[DFT-PBEsol] SrGeF (#166) (remark: without LO-TO splitting): top zone-centre optical mode = 273 1/cm
[DFT-r2SCAN] Sr₃Ca₃Pt₃Ag₂Au (#5) (remark: without LO-TO splitting): top zone-centre optical mode = 183 1/cm
[PET-OMat-S (machine-learned potential)] ScGaN₂ (#166) (remark: without LO-TO splitting): top zone-centre optical mode = 615 1/cm
[PET-MAD-S 1.6 (machine-learned potential)] Lu₂MoO₆ (#121) (remark: without LO-TO splitting): top zone-centre optical mode = 943 1/cm
[PET-OMat-S (machine-learned potential)] NaGaS₂ (#164) (remark: without LO-TO splitting): top zone-centre optical mode = 303 1/cm
[DFT-r2SCAN] ScInN2 (R3m) (remark: without LO-TO splitting): top zone-centre optical mode = 644 1/cm
[PET-OMAD-S+D3(BJ) (machine-learned potential)] K4Cu4SeS3 (Imm2), +2.4% biaxial strain in the (010) plane (remark: without LO-TO splitting): top zone-centre optical mode = 299 1/cm
[GFN1-xTB (tight binding)] Si₄GeSn₃ (#160) (remark: without LO-TO splitting): top zone-centre optical mode = 380 1/cm
[DFT-r2SCAN] hafnium germanate (#47) (remark: without LO-TO splitting): top zone-centre optical mode = 907 1/cm
[DFT-PBEsol] Sr₂PtGe (#38) (remark: without LO-TO splitting): top zone-centre optical mode = 219 1/cm
[DFT-r2SCAN] WAlO₄ (#65) (remark: without LO-TO splitting): top zone-centre optical mode = 890 1/cm
[DFT-HSE06] Ga₂AlNSb₂ (#119) (remark: without LO-TO splitting): top zone-centre optical mode = 687 1/cm
[SevenNet-l3i5 (machine-learned potential)] Cu₂ZnSiS₂Se₂ (#42), under 2 GPa (remark: without LO-TO splitting): top zone-centre optical mode = 450 1/cm
[DFT-r2SCAN] barium aluminate (#182), uniaxially strained by +1.5% along [11̄00], zero transverse strain (remark: without LO-TO splitting): top zone-centre optical mode = 968 1/cm
[r²SCAN+D3(BJ)] CsScTe₂ (#194) (remark: without LO-TO splitting): top zone-centre optical mode = 248 1/cm
[DFT-PBEsol] CaSnO3 (R-3), -2% uniaxial strain along [11-20] (remark: without LO-TO splitting): top zone-centre optical mode = 607 1/cm
[PET-MAD-S 1.6 (machine-learned potential)] Ga₃Al₂P₂Sb₃ (#160) (remark: without LO-TO splitting): top zone-centre optical mode = 418 1/cm
[DFT (LDA)] Sn₃SeS₅ (#146), uniaxial [112̄0] strain of -2.25% (remark: without LO-TO splitting): top zone-centre optical mode = 335 1/cm
[DFT-PBEsol] MgLuAlO₄ (#74) (remark: without LO-TO splitting): top zone-centre optical mode = 656 1/cm
[DFT-PBEsol] Hf₃Sn (#223), constrained to the Nb₃Sn lattice (remark: without LO-TO splitting): top zone-centre optical mode = 227 1/cm
[DFT-PBEsol] In₅AsSb₄ (#119) (remark: without LO-TO splitting): top zone-centre optical mode = 195 1/cm
[DFT-PBEsol] Cu₂Si (#129) (remark: without LO-TO splitting): top zone-centre optical mode = 351 1/cm
[DFT-r2SCAN] Zn₅Cu₄ (#139) (remark: without LO-TO splitting): top zone-centre optical mode = 203 1/cm
[DFT-PBEsol] kesterite CZTSe (#82), under biaxial strain of -1% in the (001) plane (remark: without LO-TO splitting): top zone-centre optical mode = 225 1/cm; vs measured: unstrained Cu2ZnSnSe4 (I-4): highest zone-centre phonon = 236 cm⁻¹ (powder, Raman)